[PBEsol+DMFT] CaRu2P2 [I4/mmm]: max. long-lived d moment (PM state) = 0.049 μ_B, max. instantaneous d moment = 1.414 μ_B, m*/m_band = 1.072
[DFT (LDA)] hexagonal GeSb4Te7 [P-3m1], +2.4% uniaxial strain along [1-100]: E_strained − E_unstrained = 3.236 meV per atom, uniaxial stress σ (positive in tension) = 1.466 GPa
[DFT-r2SCAN] potassium azide (KN₃) [No. 166]: cell volume per atom = 20.3 Å³ per atom; vs measured: KN3 (I4/mcm): volume 16.62 Å³/atom (diffraction)
[GW (G0W0 from r2SCAN)] 15R-zinc sulphide, +3.6% [112̄0] uniaxial strain: calculated VBM–CBM gap = 3.45 eV; vs measured: unstrained ZnS (β, F-43m): band gap 3.6 eV (0 K)